{"compound": "PdFe3P", "space_group": "Pm-3m", "method": "DFT (r2SCAN)", "remark": "doubtful", "frequency of the lowest Γ-point optical mode (negative values denote imaginary frequencies) [cm⁻¹]": -122.0}
{"compound": "ZnMg2N2", "space_group": "I4/mmm", "system": "+1% strain applied along the [100] axis", "method": "DFT (r2SCAN)", "strain energy per atom [meV per atom]": 0.915, "uniaxial stress (tension positive) [GPa]": 2.526}
{"compound": "Ag3TeF", "space_group": "R3", "method": "PBEsol+D3", "remark": "doubtful: it relaxed to a cell whose proportions differ from the given one's by over 8%; without LO-TO splitting", "highest Γ-point phonon frequency [cm⁻¹]": 289}
{"compound": "Zn3MgSTe3", "space_group": "Amm2", "method": "WC", "remark": "doubtful: it includes the strain energy of another functional's geometry", "enthalpy of formation [eV per atom]": -0.52}
{"compound": "Sn2CaSe3", "space_group": "Immm", "system": "sheared by +1.5% between the [001] and [010] axes", "method": "DFT (r2SCAN)", "remark": "doubtful: the cell may not be fully relaxed", "frequency of the lowest Γ-point optical mode (negative values denote imaginary frequencies) [cm⁻¹]": -35.31, "average high-frequency dielectric constant": 15.81}
{"compound": "ordered AlP0.4As0.6", "space_group": "I-4m2", "method": "GFN1-xTB (tight binding)", "volume [A^3/atom]": 21.5}
{"compound": "Ba5Au2O8", "space_group": "I4/mmm", "method": "DFT (PBEsol)", "electron effective mass [m_e]": 0.54}
{"compound": "CrB-type NiHf", "method": "PET-OMAD-S (machine-learned potential)", "volume [A^3/atom]": 15.8}
{"compound": "Bi2CsF7", "space_group": "Cmmm", "method": "DFT (r2SCAN)", "frequency of the lowest Γ-point optical mode (negative values denote imaginary frequencies) [cm⁻¹]": -71.82, "average high-frequency dielectric constant": 2.729, "zero-frequency electronic refractive index (directional average)": 1.652}
{"compound": "Ag2PdSc3", "space_group": "P4/mmm", "method": "DFT (PBEsol)", "calculated bandgap energy [eV]": 0.00}
{"compound": "ordered Mg0.5Zn0.5Se", "space_group": "P-4m2", "system": "1/1 superlattice", "method": "DFT (PBEsol)", "calculated bandgap energy [eV]": 1.74}
{"compound": "BeNaAs", "space_group": "P4/nmm", "method": "PBEsol+D3(BJ)", "bulk modulus K [GPa]": 56}
{"compound": "CdB2O4", "space_group": "Cccm", "method": "SCAN+rVV10", "enthalpy of formation [eV per atom]": -2.21}
{"compound": "MgCd2ZnSe4", "space_group": "P-42m", "method": "PET-OMAD-S (machine-learned potential)", "Hill-averaged shear modulus G_H [GPa]": 17.28, "Young's modulus (Voigt–Reuss–Hill average) [GPa]": 46.68, "second-order elastic constant C11 [GPa]": 66.36, "second-order elastic constant C12 [GPa]": 45.07, "second-order elastic constant C13 [GPa]": 45.09, "second-order elastic constant C33 [GPa]": 64.35}
{"compound": "delafossite AlAgO2", "space_group": "R-3m", "system": "ε_biax = -1.5% in the (10-10) plane", "expt.": "unstrained AlAgO2 (R-3m): optical gap = 3.6 eV (powder, diffuse reflectance)", "method": "GW (G₀W₀@HSE06)", "calculated bandgap energy [eV]": 3.43}
{"compound": "VFe4", "space_group": "I4/mmm", "method": "DFT (PBEsol)", "remark": "doubtful; without LO-TO splitting", "highest Γ-point phonon frequency [cm⁻¹]": 300}